Ba2LuIrO6 in Fm-3m / r2SCAN / volume 14.2 Å³ per atom
La3Zn3Ge2SbO14 in P3, #143 / r2SCAN / volume 13.7 Å³ per atom [experiment: La3Zn3Ge2SbO14 (C2): volume 13.53 Å³/atom (diffraction)]